crystal & symmetry & case & theory & remark & result & experimental value \\
\hline
Cu$_{2}$ZnSnS$_{4}$ (CZTS) & Pmc2$_{1}$, #26 & - & PBEsol+D3 & doubtful: it includes the strain energy of another functional's geometry & formation energy -0.46 eV/atom & Cu2ZnSnS4 (I-4): formation enthalpy -468 kJ/mol, or -0.606 eV per atom (at 298 K, by reaction calorimetry from simple sulphides) \\
Cd$_{4}$ZnS$_{3}$Se$_{2}$ & Cm, #8 & (010) surface plane, 4.1 Å thick film & PBEsol & - & ionization energy 5.89 eV & - \\
Ta$_{4}$NbW & P4/mmm, #123 & (110) surface plane, 4.6 Å thick film & PBEsol & - & theoretical band gap 0.00 eV & - \\
Mg2CdZn2Te5 & I-4m2 & - & TM & - & mean electron effective mass 0.14 m_e & - \\